Simulation summary

Task: estimate the PET-OMAD-S+D3(BJ) (machine-learned potential) result for ordered Ga0.2Al0.8P (space group Cm, no. 8).
Answer: E_form -0.48 eV atom⁻¹

Q: What does PET-MAD-S 1.6 (machine-learned potential) give for B2 KBr?
A: The incompressibility is 16 GPa.
When KBr (Pm-3m) is measured, the bulk modulus is 17 GPa (CsCl structure, high-pressure phase, equation-of-state fit extrapolated to zero pressure, high-pressure X-ray diffraction).

Q: What does AM05 give for NiSi2 (space group Fm-3m, no. 225)?
A: The softest optical mode frequency at q = 0 (negative if unstable) is 318.7 cm-1.

Q: What does MACE-MPA-0 (machine-learned potential) give for Ba2SrNb3O9 (space group P-3m1) (remark: without LO-TO splitting)?
A: The ω_max(Γ) is 575 cm-1.

Q: What does PBE+D3(BJ) give for W2MoVS8 (space group Pmm2, no. 25) (uniaxial strain ε = +1% along [001])?
A: The density of states within about 0.4 eV of the Fermi energy is 0.242 states/eV per atom, the strain energy is 1.026 meV atom⁻¹ and the uniaxial tensile stress (negative in compression) is 2.142 GPa.

Task: estimate the DFT (PBEsol) result for a sheet of GeI2.
Answer: ionization energy 5.77 eV

Q: What does DFT (PBEsol) give for Sn2GeN4 (space group P21/m)?
A: The polycrystalline shear wave velocity is 2.677 km s⁻¹ and the elastic Debye temperature θD is 362.7 K.

Task: estimate the MACE-MPA-0 (machine-learned potential) result for rutile SnO2 (+2% (001) biaxial strain) (remark: without LO-TO splitting).
Answer: ω_max(Γ) 675 cm-1
In experiments on unstrained SnO2 (rutile (cassiterite), P42/mnm), the highest zone-centre phonon is 773 cm⁻¹ (Raman).

Q: What does SevenNet-l3i5 (machine-learned potential) give for Cu2Zn3O5 (space group Imm2, no. 44)?
A: The incompressibility is 124 GPa.

Task: estimate the optB88-vdW result for NaAuC2N2 (space group R-3, no. 148).
Answer: me* 0.24 m_0

Q: What does DFT (PBE) give for ordered PbZr0.5Ti0.5O3 (space group Pmm2, no. 25)?
A: The E_form is -2.40 eV atom⁻¹.

Task: estimate the r2SCAN meta-GGA result for Y2VPO8 (space group I-4m2, no. 119) (-2% (001) biaxial strain).
Answer: cell volume per atom 12.3 Å³ per atom

Task: estimate the CHGNet 0.3.0 (machine-learned potential) result for an ultrathin sheet of BiSb5Se3Te6 (uniaxial ε = -0.75% along the shortest lattice translation).
Answer: strain energy 0.075 meV atom⁻¹ and uniaxial stress (tension positive) -0.083 N/m

Q: What does EAM (force field) give for Fe2CoPt (space group R3m) (remark: without LO-TO splitting)?
A: The ω_max(Γ) is 276 cm-1.

Task: estimate the rev-vdW-DF2 result for Hg2SO4 (space group P2/c, no. 13).
Answer: computed lowest direct bandgap 2.544 eV

Q: What does mBJ give for ScCu2GaO4 (space group C2/m, no. 12) (remark: doubtful)?
A: The orientationally averaged effective hole mass (harmonic average) is 4.359 m_0.